Ba2GeSe4 (Ama2) ((001) biaxial strain, ε = -2.4%) was studied in GGA-PBEsol, where its E_strain equals 4.677 meV/atom and its average in-plane stress (σ_xx + σ_yy)/2 (tensile > 0) equals -1.028 GPa.
Ga2TeSe (P-6m2) (uniaxial [11-20] strain of +1.2%) was studied in r2SCAN+D3(BJ), where its volume per atom equals 27.5 Å^3/atom.
Within GGA-PBEsol, SnCdMgS3 (P3m1) ((11-20) in-plane biaxial strain of +1%, no out-of-plane cell relaxation) (remark: without LO-TO splitting) is found to have a highest optical phonon frequency at Γ of 283 cm-1.
In experiments on CdSe (P63mc), the shear modulus is 15.3 GPa and the Young's modulus is 42 GPa. CdSe (P42/mnm) was studied in GGA-PBEsol, where its isotropic shear modulus μ (Hill approximation) equals 7.67 GPa, its E_VRH equals 21.82 GPa, its stiffness matrix element C11 equals 48.51 GPa, its stiffness matrix element C12 equals 45.70 GPa and its stiffness matrix element C13 equals 41.68 GPa.
Within HISS, Ru7Co (Fm-3m) is found to have a Poisson's ratio (Voigt–Reuss–Hill average) of 0.234, an aggregate compressional wave velocity V_P of 7.374 km s⁻¹, a polycrystalline shear wave velocity of 4.343 km s⁻¹ and a Θ_D (elastic) of 613.7 K.
Pb6S2TeSe3 (Cm) was studied in GGA-PBEsol, where its B_0 equals 54 GPa.
Y2SeSCl2 (Pmm2) was studied in LDA (remark: doubtful: it includes the strain energy of another functional's geometry), where its energy relative to the composition-weighted average of YSCl and YSeCl in their Pmmn forms equals 9.735 meV/atom.
Within GGA-PBEsol, L10 CuAu (+2% axial strain along [100] at fixed cross-section) is found to have a softest optical mode frequency at q = 0 (negative if unstable) of 135.3 cm-1.
Within PET-OMAD-S (machine-learned potential), V2MgS5O (Cm) (remark: doubtful: the cell and its end members may not have kept one structure) is found to have an energy relative to the composition-weighted average of MgV2O6 and MgV2S6 in their C2/m forms of 30.41 meV/atom.
Within GW (G₀W₀@r2SCAN), Ge2SSe3 (Cm) ((001) biaxial strain, ε = -1.2%) is found to have a computed direct gap E_g,dir of 2.811 eV.
ZrHf3O8 (P-4m2) ((100) biaxial strain, ε = -0.75%) was studied in GGA-PBEsol, where its softest optical mode frequency at q = 0 (negative if unstable) equals 33.43 cm-1.
TaTiRu4Rh2 (P4/mmm) was studied in BEEF-vdW, where its enthalpy of formation equals -0.33 eV atom⁻¹.
VTe2 (P-3m1) (sheared by +2.4% between the [1-100] and [0001] axes) was studied in HSE06+D3(BJ), where its electronic DOS in a window of about ±0.2 eV centered on the Fermi energy equals 0.386 states/eV per atom, its spin polarization ratio near the Fermi energy equals 44.63 %, its highest spin moment of any atom equals 1.829 μB, its E_strain equals 1.085 meV/atom and its tangential stress equals 0.588 GPa.
InNb2 (I4/mmm) was studied in r²SCAN, where its a-axis lattice constant equals 3.498 Å, its c lattice constant equals 9.494 Å, its volumetric mass density equals 8.595 g cm⁻³ and its mean nearest-neighbour distance equals 2.872 Å.
Within r²SCAN, ZnRh2Mo (P4/mmm) is found to have a volume per atom of 13.9 Å^3/atom.
Bi2Te3-type In2Te3 (R-3m) (-2.4% uniaxial strain along [0001]) was studied in r²SCAN, where its electronic DOS in a window of about ±0.2 eV centered on the Fermi energy equals 0.219 states/eV per atom.
kesterite SnZnCu2Se4 was studied in vdW-DF2, where its softest optical mode frequency at q = 0 (negative if unstable) equals 53.78 cm-1.
Within LDA, InTiSc2O (P4/mmm) (constrained to the Sc2TiAlO lattice) is found to have an electronic DOS in a window of about ±0.2 eV centered on the Fermi energy of 0.792 states/eV per atom and a highest spin moment of any atom of 0.000 μB.
alpha-WB (I41/amd) was studied in OFR2, where its electronic DOS in a window of about ±0.2 eV centered on the Fermi energy equals 0.295 states/eV per atom.
Within vdW-DF3-opt2, Nb3Au (Pm-3n) (+1% biaxial strain in the (110) plane) is found to have an electronic DOS in a window of about ±0.2 eV centered on the Fermi energy of 1.432 states/eV per atom, an E_strain of 2.739 meV/atom and an average in-plane stress (σ_xx + σ_yy)/2 (tensile > 0) of 2.567 GPa.
Na2KH3 (Immm) was studied in r²SCAN, where its enthalpy of formation equals -0.26 eV atom⁻¹.
V2WN (C2/m) was studied in HSE (remark: doubtful: it includes the strain energy of another functional's geometry), where its enthalpy of formation equals -0.62 eV atom⁻¹.
Within PBEsol+DMFT, body-centered cubic Mo ((111) biaxial strain, ε = +1.6%) is found to have a maximum PM-phase persistent d-shell moment of 0.082 μB, a highest instantaneous on-site magnetic moment of the d electrons of 1.754 μB and a quasiparticle mass enhancement of 1.103.
Measurements on unstrained FeSi2 (P4/mmm) find a volume of 12.88 Å³/atom (diffraction). Within PET-OMat-S (machine-learned potential), α-FeSi2 ((001) biaxial strain, ε = -2.4%) is found to have a volume per atom of 12.0 Å^3/atom.
L12 Ir3Ti (Pm-3m) was studied in GGA-PBEsol, where its softest optical mode frequency at q = 0 (negative if unstable) equals 133.6 cm-1.
Within AM05, La2Te3 (R-3c) is found to have a directional harmonic mean hole mass ⟨1/m_h*⟩⁻¹ of 0.571 m₀.
Within r²SCAN, HgZn3SSe2Te (Pmm2) is found to have a volumetric mass density of 5.965 g cm⁻³, a mean nearest-neighbour distance of 2.441 Å, an a-axis lattice constant of 4.133 Å, a lattice parameter b of 8.212 Å, a c lattice constant of 5.860 Å and a mean interatomic distance between mercury and its 4 nearest neighbouring atoms of 2.626 Å.
Experiment gives GaAgS2 (I-42d) a highest zone-centre phonon of 368.3 cm⁻¹ (E(TO) mode). tetragonal GaAgS2 was studied in MACE-MPA-0 (machine-learned potential) (remark: without LO-TO splitting), where its highest optical phonon frequency at Γ equals 325 cm-1.
Within HSE12s, Ga2InB2P5 (R3m) is found to have a conduction-band effective mass of 0.32 m₀.
Within GGA-PBEsol, InScYN3 (Imm2) is found to have a Θ_D (elastic) of 577.8 K.
ZnAuTi2 (I4/mmm) was studied in WC (remark: doubtful: it includes the strain energy of another functional's geometry), where its enthalpy of formation equals -0.34 eV atom⁻¹.
Within LDA, CdMg4Te5 (R3m) is found to have an enthalpy of formation of -0.73 eV atom⁻¹.